As measured, AgIn2 (I4/mcm) has a volume of 22.17 Å³/atom (diffraction). r²SCAN gives AgIn2 in Fm-3m a volume of 24.1 Å³ per atom.